Computed values

Ta2AgBr12 [P-1] / vdW-DF3-opt2 / volume 29.3 Å³ per atom
tetragonal TaNi2Cu [I4/mmm] / GGA-PBEsol / volume 12.2 Å³ per atom
tetragonal BaTi2P2 [I4/mmm] / r2SCAN meta-GGA / volume 22.2 Å³ per atom
rhombohedral ScIn3AlN5 [R3m] / r2SCAN+D3(BJ) / volume 14.2 Å³ per atom
cubic BeHg3S4 [P-43m] / GGA-PBEsol / volume 21.9 Å³ per atom
orthorhombic ordered Si0.5Sn0.25Ge0.25 [Fmm2] / GGA-PBEsol / volume 25.3 Å³ per atom
rhombohedral Ga2Al3PBi4 [R3m] / GGA-PBEsol / volume 29.3 Å³ per atom
InBi [P4/nmm], +1.6% biaxial strain in the (001) plane / HSE06 hybrid DFT / volume 30.9 Å³ per atom [measured: unstrained InBi (P4/nmm): volume 29.88 Å³/atom (diffraction)]
rhombohedral SrZnC2O6 [R-3], (10-10)-plane biaxial strain: -0.75% / r2SCAN meta-GGA / volume 11.5 Å³ per atom
hexagonal Hf6NiGe2 [P-62m] / PET-OMAD-S (machine-learned potential) / volume 18.6 Å³ per atom
monoclinic HgZn4SeTe4 [Cm], (001)-plane biaxial strain: -0.75% / Stillinger-Weber (force field) / volume 27.9 Å³ per atom
orthorhombic Ga2BP3 [Cmc2_1], uniaxial strain ∥ [010]: +1.5% / PET-OMAD-S (machine-learned potential) / volume 16.9 Å³ per atom
tetragonal ZnIn2SnP4 [I-42m] / MACE-MPA-0 (machine-learned potential) / volume 25.0 Å³ per atom
cubic beryllium peroxide (BeO2) [Pa-3], (001)-plane biaxial strain: +2% / AM05 / volume 6.7 Å³ per atom
Hf2SSe2Te [P3m1] / HSE06+D3(BJ) / volume 24.1 Å³ per atom
monoclinic GaAlB2N4 [Pm], (010)-plane biaxial strain: -3% / HSE06 hybrid DFT / volume 7.8 Å³ per atom
cubic CdRhPdZn [F-43m] / SCAN+rVV10 / volume 14.9 Å³ per atom
tetragonal BaRhIrGa2 [I-4m2] / GGA-PBEsol / volume 19.8 Å³ per atom
PbCdSn2Se4 [P2/m], +0.8% biaxial strain in the (001) plane / GGA-PBEsol / volume 26.1 Å³ per atom
In8P7As [R3m] / r2SCAN meta-GGA / volume 26.1 Å³ per atom
tetragonal ordered ZnS0.75Se0.25 [P-4m2] / Stillinger-Weber (force field) / volume 20.6 Å³ per atom
tetragonal LiYSe2 [I4_1/amd] / GGA-PBEsol / volume 22.4 Å³ per atom
hexagonal Ti2RhPtGa2 [P-6m2] / BLYP / volume 15.9 Å³ per atom
antiperovskite Sr3PbO [Pm-3m], +2% biaxial strain in the (110) plane / HISS+SOC / volume 28.0 Å³ per atom [measured: unstrained Sr3PbO (Pm-3m): volume 27.32 Å³/atom (diffraction)]